compound & space group & observed & method & bulk modulus [GPa] \\
\hline
monoclinic Mg$_5$HgSSe$_5$ & Cm, #8 & - & MACE-MPA-0 (machine-learned potential) & 45 \\
rhombohedral CaPbTe$_2$ & R-3m, #166 & - & PBEsol & 42 \\
MgZnO2 & P-4m2 & - & MACE-MPA-0 (machine-learned potential) & 120 \\
cubic TaFe & Pm-3m, #221 & - & LDA & 265 \\
triclinic Cd$_6$Zn$_4$S$_6$TeSe$_3$ & P1, #1 & - & PET-OMAD-S (machine-learned potential) & 59 \\
tetragonal K$_5$SrCaP$_3$ & I-4m2, #119 & - & MACE-MPA-0+D3(BJ) (machine-learned potential) & 27 \\
rhombohedral GaAlO$_3$ & R32, #155 & - & PBE & 214 \\
tetragonal ordered Zn$_{0.5}$Cd$_{0.5}$O & P-4m2, #115 & - & vdW-DF & 112 \\
orthorhombic MoW$_2$O$_9$ & Cmmm, #65 & - & r²SCAN & 188 \\
orthorhombic Ti$_4$PdPt$_3$Sn$_2$Si$_2$ & Cmm2, #35 & - & PET-OMAD-S (machine-learned potential) & 151 \\
zincblende CdTe & F-43m, #216 & bulk modulus = 44.5 GPa (zincblende) & PBE & 35 \\
hexagonal Sr$_3$GaN$_3$ & P6$_3$/m, #176 & - & PBE & 61 \\
monoclinic Bi$_2$Sb$_4$Se$_6$Te$_3$ & C2/m, #12 & - & LDA & 46 \\
trigonal Cs$_3$Cd$_2$PbF$_9$ & P-3m1, #164 & - & PET-MAD-S 1.6+D3(BJ) (machine-learned potential) & 57 \\
rocksalt ScN & - & bulk modulus = 221 GPa (powder, synchrotron XRD in a diamond anvil cell to 53.9 GPa) & SevenNet-0 (machine-learned potential) & 179 \\
monoclinic In$_3$GaP$_2$As$_2$ & Pm, #6 & - & r²SCAN & 65 \\
rhombohedral LiInS$_2$ & R3m, #160 & - & MACE-MPA-0 (machine-learned potential) & 46 \\
orthorhombic TaMo$_2$ & Cmcm, #63 & - & MACE-MPA-0 (machine-learned potential) & 303 \\
monoclinic Al$_2$B$_2$As$_3$Sb & Cm, #8 & - & SevenNet-l3i5 (machine-learned potential) & 61 \\
cubic ordered Al$_{0.75}$In$_{0.25}$N & P-43m, #215 & - & SevenNet-l3i5 (machine-learned potential) & 170 \\
Li4AgCl5 & I4/mmm & - & PET-MAD-S 1.6 (machine-learned potential) & 37 \\
body-centered cubic Sr & - & Sr (Fm-3m): bulk modulus = 12 GPa & PBEsol & 13 \\
monoclinic Sn$_3$S$_4$Se$_2$ & C2/m, #12 & - & SevenNet-0+D3(BJ) (machine-learned potential) & 27 \\
monoclinic HfZrTi$_4$N$_6$ & C2, #5 & - & MACE-MPA-0 (machine-learned potential) & 251 \\
cubic Sn$_3$PbTe$_4$ & Pm-3m, #221 & - & PBE & 41 \\
orthorhombic HfTaSi & Fmmm, #69 & - & PBE & 175 \\
Ag2TaNbO6 & R3 & - & r²SCAN & 162 \\
monoclinic Mg$_2$Zn$_2$SeTe$_3$ & Pm, #6 & - & PBEsol & 44 \\
Sr3AsBr3 & Pm-3m & - & r²SCAN & 32 \\
orthorhombic Ti$_2$VC$_3$ & Immm, #71 & - & GFN1-xTB (tight binding) & 260 \\
orthorhombic TiMo$_4$ & Fmmm, #69 & - & PET-OMAD-S (machine-learned potential) & 218 \\
hexagonal W$_3$AlC$_2$ & P6$_3$/mmc, #194 & - & PET-OMAD-S (machine-learned potential) & 236 \\